zincblende SnC [F-43m, #216] / LDA / calculated bandgap 0.82 eV
MgGeO3 [C2/m, #12], +2% biaxial strain in (001), no Poisson relaxation / revPBE+D3(BJ) / calculated bandgap 2.72 eV [expt.: unstrained MgGeO3 (Pbca): optical gap 5.68 eV (polycrystal, 295 K, diffuse reflectance)]
MgZnPI [P3m1, #156], pressurized to 4 GPa / r2SCAN / calculated bandgap 1.46 eV
CuBiO2 [P4mm, #99] / HSE06 / calculated bandgap 0.00 eV
FeBi2S4 [Pnma, #62], pressurized to 3 GPa / HSEsol (remark: doubtful) / calculated bandgap 1.44 eV
In5Ga3O12 [P1, #1], ε_biax = +2% in the (001) plane / HSE06@PBE / calculated bandgap 2.40 eV
SrSnO3 [R-3, #148], under uniaxial strain of -3% in the [0001] direction, other dimensions fixed / PBEsol / calculated bandgap 2.91 eV [expt.: unstrained SrSnO3 (Pnma): band gap 3.93 eV]
TlAlZr2O6 [Amm2, #38], fixed TlGaZr2O6 cell / HSE06@PBE / calculated bandgap 3.60 eV
Se [Pm-3m] / PBE+D3 / calculated bandgap 0.00 eV [expt.: Se (P3121): band gap 1.8 eV (298 K)]
MoTaSnSe6 [P3m1, #156], pressurized to 4 GPa / r2SCAN / calculated bandgap 0.00 eV
InB2P3 [Fmm2, #42] / LDA / calculated bandgap 0.00 eV
GeSe, sheet / HSEsol / calculated bandgap 1.22 eV